First-principles data

Rh2Ni2Mg3In (space group Fmmm), (100)-plane biaxial strain: +1.5% by PBEsol (remark: without LO-TO splitting) -> highest-frequency Γ mode without LO–TO splitting 332 1/cm
CaPtPb2O6 (space group Cmmm), +4.5% uniaxial deformation along [100], cell otherwise fixed by MACE-MPA-0 (machine-learned potential) (remark: without LO-TO splitting) -> highest-frequency Γ mode without LO–TO splitting 505 1/cm
Sn3S2BrCl (space group Cm) by PET-OMat-S (machine-learned potential) (remark: without LO-TO splitting) -> highest-frequency Γ mode without LO–TO splitting 242 1/cm
Ca2LaS3 (space group P-3m1) by r²SCAN (remark: without LO-TO splitting) -> highest-frequency Γ mode without LO–TO splitting 303 1/cm
K2Pd3Se4 (space group Fmmm) by r2SCAN+D3(BJ) (remark: without LO-TO splitting) -> highest-frequency Γ mode without LO–TO splitting 257 1/cm
InTaO4 (space group Cmmm), strained +3% in shear between [010] and [100] by r²SCAN (remark: without LO-TO splitting) -> highest-frequency Γ mode without LO–TO splitting 811 1/cm [observed: unstrained InTaO4 (P2/c): highest zone-centre phonon 829 cm⁻¹ (powder, Raman scattering)]
Hf5AlN4 (space group I4/m), 6 GPa by r²SCAN (remark: without LO-TO splitting) -> highest-frequency Γ mode without LO–TO splitting 576 1/cm
AuSnSb (space group P3m1), 1.5 GPa by HSE06 (remark: without LO-TO splitting) -> highest-frequency Γ mode without LO–TO splitting 135 1/cm